First-principles data

formula	space group	lab value	functional	remark	E_form [eV atom⁻¹]
ordered Cd0.2Mg0.4Zn0.4S0.2Te0.8	Cm	-	r2SCAN+rVV10	-	-0.79
ordered Si0.5Ge0.5S2	P2_1	-	LDA	doubtful: it includes the strain energy of another functional's geometry	-0.56
magnesium silicide Mg2Si	P-62m	Mg2Si (Fm-3m): formation enthalpy -67 kJ/mol	HSE06	doubtful: it includes the strain energy of another functional's geometry	-0.11
RhPtAl2	Pmmm	-	HSE06	-	-1.23
Zn2Mg2SeTe3	R3m	-	MS1	-	-0.78
scandium indium nitride Sc4In3N7	R3m	-	r2SCAN+SOC	doubtful: it includes the strain energy of another functional's geometry	-1.20
titanium molybdenum antimonide Ti5MoSb2	P-4m2	-	PBEsol	-	-0.42
ordered K0.5Li0.5AlSi	P4mm	-	LDA	-	-0.12
zinc tin telluride Zn3Sn2Te5	C2/m	-	r2SCAN+SOC	doubtful: it includes the strain energy of another functional's geometry	-0.21
HfTeH2	R3m	-	r2SCAN	-	-0.60
ordered AlP0.2As0.8	I-4m2	-	r2SCAN	-	-0.65
Cd2HgAsI3	Pm	-	LDA	-	-0.54
GaAgSSe	I2_12_12_1	-	OFR2	-	-0.53
Bi3Zn2Ca2Sr2As	Cm	-	PBEsol+D3(BJ)	doubtful: it includes the strain energy of another functional's geometry	-0.78
copper silicide Cu2Si	Fm-3m	-	r2SCAN	-	0.07
LaBiO2Se	P21/m	-	HSE06	-	-2.07
intermetallic ScLiZnAl	F-43m	-	r2SCAN	-	-0.33
AgBS2	I-42d	-	PBEsol	-	-0.30
ordered CdS0.75Te0.25	Cm	-	N12	-	-0.47
Ti2Pd2Cu2InAl	P-4m2	-	PET-OMat-S (machine-learned potential)	-	-0.46
calcium tin selenide Ca2SnSe4	Pbam	-	HSE06	-	-1.38
ordered Mo0.75W0.25S0.25Se1.75	Pm	-	rVV10	-	-0.61
ordered Sc0.4In0.2Al0.2Ga0.2N	Cm	-	r2SCAN	-	-1.09
gold indium antimonide Au9InSb2	P-3m1	-	rVV10	-	0.02
Pb6SiO8	F-43m	-	LDA	-	-1.69
ordered Mn3Al0.5Ga0.5N	Fm-3m	-	HSE06	doubtful	-0.17
Nb3AsP2	Fdd2	-	PBEsol	-	-0.98
zirconium nitride Zr3N4	C2/m	-	PBEsol	-	-1.67
ordered Sc0.5Al0.5N	Pmmn	-	BLYP	doubtful: it includes the strain energy of another functional's geometry	-1.74
ordered Ga0.2Al0.8P0.8Sb0.2	R3m	-	PBEsol+D3(BJ)	doubtful: it includes the strain energy of another functional's geometry	-0.33
AlGaHgTe2Se2	C2	-	r2SCAN+D3(BJ)	-	-0.55
Li4Cs2Br5Cl	I-42m	-	r2SCAN	-	-1.96